DFT (r2SCAN) gives AlCoNbLi (F-43m) a cell parameter a of 5.916 angstrom, a density of 5.958 g/cm^3 and an average nearest-neighbor distance ⟨d_NN⟩ of 2.562 angstrom.

WC predicts that SnIrCoMg (F-43m) (-3% biaxial strain in the (110) plane) has a magnetization M of 0.04 μ_B/atom.

HSE06+D3 gives CO2 (Pnma) a calculated band gap of 8.37 eV.

vdW-DF-C09 predicts that Cu4Ni5Co (P4/mmm) (-2.4% uniaxial strain along [100]) (remark: doubtful: the average over energy may be far from the value at the Fermi level itself, and can even change the other way) has a DOS near E_F (about ±0.2 eV) of 1.084 states/eV per atom.

PET-OMat-S (machine-learned potential) gives Ru6Nb4Ta3 (R-3m) a lowest Γ-point phonon frequency excluding acoustic modes (imaginary reported as negative) of 58.77 cm^-1.

DFT (PBEsol) gives SrCrF6 (R-3m) an average volume per atom of 12.4 Å^3/atom. Measurements on SrCrF6 (R-3m) find a volume of 12.52 Å³/atom (diffraction).

HSE06+D3(BJ) gives WTa2S4Se2 (P-6m2) (-4.5% biaxial strain in the (0001) plane) a calculated band gap of 0.00 eV.

DFT (r2SCAN) predicts that Pd5Si (P-62m) (remark: doubtful: it includes the strain energy of another functional's geometry) has a formation energy per atom of -0.24 eV/atom.